Simulation summary

* CoNiSi4 (P4/mmm), (101) surface, 9.3 Å film: DFT (PBE) DOS within ~0.2 eV of E_F 0.230 states/eV per atom
* MoGeSi (I4mm): BLYP (remark: doubtful: it includes the strain energy of another functional's geometry) ΔH_f 0.10 eV per atom
* monoclinic InSe (C2/m): r2SCAN+D3(BJ) average volume per atom 26.9 Å³/atom
* NbPS (Immm), (001) surface, 18.0 Å film: DFT (r2SCAN) (remark: doubtful: it includes the strain energy of another functional's geometry) specific surface energy 1.32 J m-2
* SnSi5Ge6 (Pm), Ga_Si (site 4 of 5), sublattice concentration 1/10: DFT (PBE) energy of substitution 0.09 eV
* SnSi2Ge3 (P3m1): DFT (PBE) DOS within ~0.4 eV of E_F 0.084 states/eV per atom
* carborundum (SiC) (P3m1), N_C (site 1 of 5), sublattice concentration 1/20: DFT (PBE) (remark: doubtful: it includes the strain energy of another functional's geometry) energy of substitution 0.01 eV
* InGaSe2 (P3m1): r2SCAN+D3(BJ) computed E_g 0.77 eV
* wurtzite magnesium selenide(11-20) surface, 10.5 Å thick: rVV10 (remark: doubtful: it includes the strain energy of another functional's geometry) specific surface energy 0.58 J m-2
* Ti2HfCN2 (I4/mmm): PET-OMat-S (machine-learned potential) ΔH_f -1.47 eV per atom
* iron monoselenide (FeSe) (P4/nmm), nanosheet, 1 monolayer: DFT (PBE) (remark: doubtful) work function 4.32 eV; vs experimental value: FeSe (P4/nmm): work function = 5.05 eV (on the (001) face, by laser photoemission, on a cleaved crystal)
* FePCl (Pmn21), (100) surface, 5.0 Å film: DFT (PBE) (remark: doubtful) mean nearest-neighbour distance 2.130 Å, slab thickness between the outermost nuclei 3.664 Å, min. internuclear distance 2.054 Å
* LuTaO4 (Cmmm): DFT (PBEsol) highest Gamma-point phonon wavenumber of the calculated cell 807.0 cm^-1
* BiSbTe3 (P-1): HSE06@PBE computed largest eigenvalue gap in the neighborhood of the Fermi level 0.480 eV, computed highest occupied to lowest unoccupied eigenvalue gap 0.480 eV
* elemental iron (Fe), (111) thin film, thickness ≈ 10 Å, Ru substituted for the outermost Fe: DFT (PBEsol) (remark: doubtful) mean nearest-neighbour distance 2.406 Å, thickness between the outermost atoms 8.142 Å, nearest-neighbour distance from a substitution site to the rest of the slab 2.507 Å
* vacancy-ordered double perovskite cesium hexachloroplatinate(IV): DFT (PBEsol) static ε_r 5.7